Simulation summary

Q: What does HSE give for CaCeN$_4$Y$_2$ (P2/m, No. 10)?
A: The theoretical bandgap energy is 1.26 eV.

Task: estimate the r²SCAN result for IrMgZn (Imma, No. 74).
Answer: density of electronic states at ε$_F$ 0.44 per eV per atom

Task: estimate the r2SCAN+rVV10 result for BiSr (P4/mmm, No. 123).
Answer: ⟨q$_{Bader}$⟩(Sr) 1.35 e and ⟨q$_{Bader}$⟩(Bi) -1.35 e

Q: What does r²SCAN give for Al$_8$Co$_2$Fe (Immm, No. 71)?
A: The theoretical bandgap energy is 0.00 eV.

Task: estimate the r²SCAN result for Co$_6$TaTi$_5$ (Cmmm, No. 65).
Answer: theoretical bandgap energy 0.00 eV

Task: estimate the r2SCAN+rVV10 result for SnAs3Te6 (P21/m) (remark: metallic, and in good metals electrons carry most of the heat).
Answer: Pugh's ratio B/G 2.02, P-wave velocity V$_P$ 2.59 km/s, S-wave velocity V$_S$ 1.41 km/s, average speed of sound 1.58 km/s, Debye temp. 150 K and amorphous limit of the lattice thermal conductivity 0.31 W/m·K

Task: estimate the r²SCAN result for ScHfZnAl (F-43m).
Answer: optical dielectric constant (real part, 633 nm) -0.76 and imaginary permittivity ε″ at 633 nm 25

Q: What does r2SCAN+rVV10 give for Li$_4$Sb$_4$Sr$_3$ (Immm, No. 71)?
A: The volume-normalized absorption cross section of a small nanosphere in water (400–700 nm) is 4.6 μm²/μm³ and the volume-normalized absorption cross section of a small nanosphere in water (700–1350 nm) is 1.4 μm²/μm³.

Q: What does r2SCAN+rVV10 shifted to the HSE06 gap give for C8H6CdClN3O3S (P21, No. 4)?
A: The n$_∞$ is 1.77, the ε$_∞$ is 3.13, the index of refraction at 589 nm is 1.80, the Δn (long-wavelength limit) is 0.181, the birefringence (λ = 589 nm) is 0.205 and the Abbe number V$_d$ is 32.

Q: What does r²SCAN give for As$_8$Fe$_3$Ni (P2/m, No. 10)?
A: The theoretical bandgap energy is 0.00 eV.

Q: What does r²SCAN give for Au$_4$Ca$_{11}$In$_9$ (Cmmm, No. 65)?
A: The nearest-neighbour bond length d(Ca–Au) is 2.96 Å, the nearest-neighbour In–In distance is 3.05 Å, the nearest-neighbour bond length d(Au–In) is 3.07 Å and the nearest-neighbour bond length d(Ca–In) is 3.29 Å.

Task: estimate the r²SCAN result for F$_6$In$_2$Sc (P-1, No. 2).
Answer: ΔE$_f$ -3.08 eV/atom

Task: estimate the r2SCAN+U result for Rb2FeIF6 (I4/mmm).
Answer: rubidium 4p occupation number per atom 6.0, barycentre of the filled part of the Rb 4p band referenced to the valence band edge E$_v$ -9.81 eV, iron 3d occupation number per atom 5.5, barycentre of the filled part of the Fe 3d band referenced to the valence band edge E$_v$ -6.17 eV, iodine 5p occupation number per atom 4.3 and barycentre of the filled part of the I 5p band referenced to the valence band edge E$_v$ -1.13 eV

Task: estimate the r2SCAN+rVV10 result for Br$_8$Cs$_3$Li$_2$Sc (P-3m1, No. 164).
Answer: nearest-neighbour bond length d(Li–Br) 2.32 Å, nearest-neighbour bond length d(Sc–Br) 2.64 Å and nearest-neighbour bond length d(Cs–Br) 3.35 Å

Task: estimate the r2SCAN+rVV10 result for C$_3$H$_{10}$N$_{10}$O (P-1, No. 2).
Answer: CBM effective mass 5.30 m_e

Q: What does r2SCAN+rVV10 give for C8H5F3OS (P21/c)?
A: The ΔE$_f$ is -0.47 eV/atom.

Q: What does r²SCAN give for Ir$_2$Pd$_3$Ti$_4$ (C2/m, No. 12)?
A: The titanium 3d occupation number per atom is 2.8, the band center ε_3d − E$_F$ of occupied Ti states is -2.44 eV, the iridium 5d occupation number per atom is 8.0, the band center ε_5d − E$_F$ of occupied Ir states is -3.36 eV, the palladium 4d occupation number per atom is 9.2 and the band center ε_4d − E$_F$ of occupied Pd states is -3.75 eV.

Task: estimate the r2SCAN+rVV10 result for C24H23NO5S (P1).
Answer: hole effective mass at 19° from the b axis 15 m_e and hole effective mass m$_h$* at 7° to the [1−11] axis 26 m_e

Task: estimate the r2SCAN+rVV10 result for Br$_3$Cl$_2$I (C2/c, No. 15).
Answer: ⟨q$_{Bader}$⟩(I) 0.48 e, ⟨q$_{Bader}$⟩(Br) 0.03 e and ⟨q$_{Bader}$⟩(Cl) -0.29 e

Q: What does r²SCAN give for AuIn$_3$Y (I4mm, No. 107)?
A: The density of states at the Fermi energy including spin-orbit interaction is 0.22 per eV per atom.

Experimentally, C6H12Cl2GeSe2 (Cmc21) has a volume of 12.11 Å³/atom (120 K, diffraction).
Q: What does r2SCAN+rVV10 give for C$_6$H$_{12}$Cl$_2$GeSe$_2$ (Cmc2$_1$, No. 36)?
A: The V/N is 11.8 Å³/atom.

Task: estimate the r²SCAN result for AlCu$_2$MnSe$_4$ (I-4, No. 82).
Answer: ρλ product along the least favorable axis 41.8 ×10⁻¹⁶ Ω m² and current spin polarization 100 %

Q: What does HSE give for BaMgB2O5 (P21/c)?
A: The theoretical bandgap energy is 6.46 eV.

Task: estimate the r²SCAN result for AlPtSr (Pbcm, No. 57).
Answer: average interband ε₂ between 800 and 2500 nm 22